Simulation summary

Crystal & Symmetry & System & Functional & Remark & Formation energy [eV atom⁻¹] & lab value \\
\hline
La$_{5}$Ni$_{6}$In$_{11}$ & Cmmm, No. 65 & - & DFT-PBE & - & -0.45 & - \\
FeCoB$_{2}$ & I$\bar{4}$m2, No. 119 & - & DFT-PBE & - & -0.38 & - \\
InGaAlP$_{3}$ & Imm2, No. 44 & - & MS2 & doubtful: it includes the strain energy of another functional's geometry & -0.46 & - \\
Ga$_{2}$Al$_{2}$NAs$_{3}$ & R3m, No. 160 & - & PBE+D3(BJ) & doubtful: it includes the strain energy of another functional's geometry & -0.19 & - \\
W$_{3}$NbS$_{8}$ & P$\bar{6}$m2, No. 187 & - & rev-vdW-DF2 & doubtful: it includes the strain energy of another functional's geometry & -1.00 & - \\
CdHg$_{4}$S$_{5}$ & Imm2, No. 44 & - & DFT-r2SCAN & - & -0.31 & - \\
AuCuAl$_{2}$O$_{4}$ & P$\bar{6}$m2, No. 187 & - & SevenNet-l3i5 (machine-learned potential) & - & -1.98 & - \\
Heusler MnNi$_{2}$Sn & - & - & r2SCAN+rVV10 & - & -0.28 & formation enthalpy -119 kJ/mol (give or take 0.03, by high-temperature direct reaction calorimetry) \\
TaWS2Se2 & P3m1 & - & r2SCAN+D3(BJ) & - & -0.91 & - \\
ordered SnS0.25Se0.25Te1.5 & Pm, #6 & - & r2SCAN+rVV10 & doubtful: it includes the strain energy of another functional's geometry & -0.10 & - \\
In$_{2}$Ga$_{3}$AlN$_{6}$ & Cm, No. 8 & - & DFT (LDA) & doubtful: it includes the strain energy of another functional's geometry & -0.71 & - \\
CoPtCu$_{2}$ & Cmmm, No. 65 & - & RPBE & doubtful: it includes the strain energy of another functional's geometry & 0.06 & - \\
HfTiGeSi$_{3}$ & C2, No. 5 & - & revPBE & doubtful: it includes the strain energy of another functional's geometry & -0.44 & - \\
As8S9 & R-3m & - & PBE+D3(BJ) & - & -0.17 & - \\
FeCo$_{7}$ & P4/mmm, No. 123 & - & PET-OMat-S (machine-learned potential) & - & 0.01 & - \\
15R-zinc sulfide & R3m, No. 160 & - & DFT-PBE & - & -0.92 & ZnS (phase not stated): formation enthalpy -206 kJ/mol, or -1.068 eV/atom (298 K) \\
PtPdSn8 & C222 & - & SCAN & doubtful: it includes the strain energy of another functional's geometry & -0.25 & - \\
rhombohedral potassium niobate & - & - & DFT-r2SCAN & doubtful: it includes the strain energy of another functional's geometry & -2.80 & KNbO3 (orthorhombic perovskite, Amm2): formation enthalpy -1336 kJ/mol (powder, 298 K, oxide melt solution calorimetry with thermochemical cycle) \\
PbInNH2 & P-6m2 & - & rev-vdW-DF2 & - & 0.57 & - \\
LaFe$_{6}$Co$_{6}$B$_{6}$ & R$\bar{3}$m, No. 166 & - & DFT-PBE & - & -0.28 & - \\
SnGePb$_{14}$ & P$\bar{4}$m2, No. 115 & - & DFT-PBEsol & - & 0.30 & - \\
Ta$_{2}$Nb$_{2}$TiN$_{5}$ & C2/m, No. 12 & - & SevenNet-l3i5 (machine-learned potential) & - & -1.11 & - \\
Ag$_{8}$Cu$_{3}$Co$_{2}$O$_{10}$ & Cm, No. 8 & - & PBE+U & - & -0.61 & - \\
TiWSi$_{4}$ & Amm2, No. 38 & - & DFT-PBE & - & -0.22 & - \\
InS & I4/mcm & - & DFT-PBEsol & - & -0.50 & InS (Pnnm): formation enthalpy -33 kcal/mol (298 K) \\
Cu$_{7}$Zn & P2/m, No. 10 & - & DFT-r2SCAN & doubtful: it includes the strain energy of another functional's geometry & -0.03 & - \\
Al2BP3 & C2221 & C2 order & PBE+D3(BJ) & doubtful: it includes the strain energy of another functional's geometry & -0.40 & - \\
Pb$_{2}$HfSnO$_{6}$ & Amm2, No. 38 & - & MACE-MPA-0+D3(BJ) (machine-learned potential) & - & -2.21 & - \\
PbGeCl$_{6}$ & P312, No. 149 & - & revPBE & doubtful: it includes the strain energy of another functional's geometry & -1.01 & - \\
OsSe2 & Pnnm & - & DFT-PBE & doubtful: it includes the strain energy of another functional's geometry & -0.16 & OsSe2 (Pa-3): formation enthalpy -120.1 kJ/mol (298.15 K) \\
Hf$_{3}$TiN$_{4}$ & Pm$\bar{3}$m, No. 221 & - & WC & doubtful: it includes the strain energy of another functional's geometry & -1.85 & - \\
Ca2FeNiO6 & P4/mmm & - & BLYP & doubtful: it includes the strain energy of another functional's geometry & -1.92 & - \\